Computed values

indium sulfide (In2S3) (No. 44) by DFT-LDA -> cell volume per atom 24.4 Å^3/atom [experimental value: In2S3 (R-3c): volume = 21.83 Å³/atom (diffraction)]